Computed values

Crystal  Space group  System  Theory  Remark  Result  measured
C<sub>3</sub>CuN<sub>3</sub>Ni<sub>2</sub>  Cmc2<sub>1</sub>  -  DFT (PBEsol)  -  formation energy from the elements 0.51 eV/atom  -
FeLi<sub>5</sub>N<sub>3</sub>  Cc  -  r2SCAN meta-GGA  -  formation energy from the elements -0.50 eV/atom  -
BeCr<sub>2</sub>O<sub>7</sub>  P4<sub>2</sub>/m  -  r2SCAN+U  -  mean atomic volume 24.9 Å³/atom  -
FFe<sub>3</sub>O<sub>4</sub>  Cc  -  r2SCAN meta-GGA  -  maximum atomic magnetic moment μ<sub>max</sub> 3.81 μ_B; volume magnetization μ<sub>0M</sub> 0.00 T; energy of the lowest non-ferromagnetic order relative to the ferromagnetic state -278 meV per magnetic atom  -
CuO  P42/m  -  DFT (PBE)  -  crystal density 6.35 g/cm3; energy relative to the most stable decomposition products 61 meV/atom; cohesive energy per atom 3.83 eV/atom; Fermi-level density of states 0.59 per eV per atom  CuO (C2/c): cohesive energy = 741 kJ/mol, or 3.84 eV per atom (heats of formation); CuO (tenorite, C2/c): density = 6.5 g/cm³ (mineral specific gravity)
TiVNiAl7  I4/mmm  no spin  r2SCAN meta-GGA  -  formation energy from the elements -0.43 eV/atom  -
BV<sub>3</sub>  Pm-3n  -  r2SCAN meta-GGA  -  maximum atomic magnetic moment μ<sub>max</sub> 0.30 μ_B; volume magnetization μ<sub>0M</sub> 0.34 T; Fermi-level spin polarization magnitude 4 %; energy of the lowest non-ferromagnetic order relative to the ferromagnetic state 7 meV per magnetic atom  -
Br<sub>3</sub>KV  Imma  -  r2SCAN+U+rVV10  -  mean atomic volume 28.2 Å³/atom  -
F<sub>5</sub>SrTl  P4/mmm  -  r2SCAN meta-GGA  -  net magnetization 0.00 μB/atom  -
AgF  P63/mmc  -  HSE06 hybrid DFT  -  computed energy band gap 1.51 eV  AgF (Fm-3m): band gap = 2.8 eV
InAlSnCl6  Pna21  -  r2SCAN meta-GGA  -  mean atomic volume 40.9 Å³/atom  -
F<sub>5</sub>IPb<sub>2</sub>Sn  Cm  -  optB86b-vdW  -  net magnetization 0.00 μB/atom  -
F<sub>2</sub>Pm<sub>2</sub>S<sub>3</sub>Y<sub>2</sub>  R-3m  -  r2SCAN+rVV10  -  formation energy from the elements -2.81 eV/atom  -
CsHO<sub>6</sub>P<sub>2</sub>  C2  -  r2SCAN meta-GGA  -  ε<sub>∞</sub> (r2SCAN) 2.31  -
lead carbonate (PbCO<sub>3</sub>)  P2<sub>1</sub>3  -  G0W0 with the Bethe-Salpeter equation (from r2SCAN)  -  energy of the lowest-lying direct excitonic state at the G₀W₀+BSE level 5.53 eV; computed E<sub>b</sub> of the optical-gap exciton 1.30 eV  -
F<sub>4</sub>HTi  C2/m  -  r2SCAN meta-GGA  -  crystal density 2.60 g/cm3; energy relative to the most stable decomposition products 68 meV/atom; cohesive energy per atom 4.71 eV/atom  -
LiS<sub>2</sub>Tb  R-3m  -  r2SCAN+rVV10  4f moments left out  net magnetization 0.00 μB/atom  -
CuKLi<sub>2</sub>Mo<sub>2</sub>O<sub>8</sub>  P-3  -  r2SCAN meta-GGA  -  net magnetization 0.00 μB/atom  -
CaCoN  P2<sub>1</sub>/c  -  r2SCAN meta-GGA  the magnetic order is undecided  maximum atomic magnetic moment μ<sub>max</sub> 0.94 μ_B; volume magnetization μ<sub>0M</sub> 0.00 T; Fermi-level spin polarization magnitude 0.0 %; energy of the lowest non-ferromagnetic order relative to the ferromagnetic state -2 meV per magnetic atom  -
As<sub>2</sub>CoFeTh  P4/nmm  -  r2SCAN meta-GGA  -  formation energy from the elements -0.67 eV/atom  -
MnOSiTh  P4/nmm  -  r2SCAN meta-GGA  -  mean atomic volume 17.3 Å³/atom  -
Cl<sub>6</sub>TiV  R-3  -  r2SCAN+U  -  E<sub>AFM</sub> − E<sub>FM</sub> at the same geometry 6.3 meV per magnetic atom; Δ(E_↑↓ − E_↑↑) per 1% increase in cell volume -0.39 meV per magnetic atom; excess volume ΔV/V of the FM configuration over the antiparallel configuration -0.11 %; local moment size ratio m<sub>FM</sub>/m<sub>AFM</sub> 1.05  -
AlBe<sub>2</sub>F<sub>8</sub>K  C2/m  -  r2SCAN meta-GGA  -  crystal density 2.54 g/cm3; energy relative to the most stable decomposition products 5 meV/atom; cohesive energy per atom 5.16 eV/atom  -
BLiO<sub>6</sub>Si<sub>2</sub>  C2/c  -  r2SCAN+rVV10  -  crystal density 2.59 g/cm3; energy relative to the most stable decomposition products 19 meV/atom; cohesive energy per atom 6.33 eV/atom  -
Na<sub>2</sub>O<sub>13</sub>Re<sub>2</sub>W<sub>2</sub>  I4/mmm  -  r2SCAN meta-GGA  -  formation energy from the elements -2.03 eV/atom  -
AgBiK<sub>2</sub>  Cmcm  -  HSE06 hybrid DFT  -  mean atomic volume 36.6 Å³/atom  AgBiK2 (C2221): volume = 35.01 Å³/atom (diffraction)
Ag<sub>5</sub>Fe<sub>3</sub>O<sub>10</sub>Zn<sub>2</sub>  C2/m  -  r2SCAN meta-GGA  -  crystal density 6.95 g/cm3; energy relative to the most stable decomposition products 6 meV/atom; cohesive energy per atom 4.02 eV/atom  -
K2CeAg2S4  C2/m  -  r2SCAN+rVV10  -  crystal density 4.32 g/cm3; energy relative to the most stable decomposition products -16 meV/atom; cohesive energy per atom 4.06 eV/atom  -
KSbSiS4  P21  -  DFT (PBE)  -  formation energy from the elements -0.76 eV/atom  -
As<sub>3</sub>O<sub>2</sub>PS<sub>4</sub>  P2<sub>1</sub>/m  -  r2SCAN+D4  -  mean atomic volume 22.7 Å³/atom  -
LaHBr2  P63/mmc  -  r2SCAN+rVV10  -  crystal density 4.90 g/cm3; energy relative to the most stable decomposition products -43 meV/atom  -
CaIr4Zn2Ge2  I4mm  -  r2SCAN meta-GGA  -  modulus of rigidity (G) 71 GPa; Young's modulus E 187 GPa  -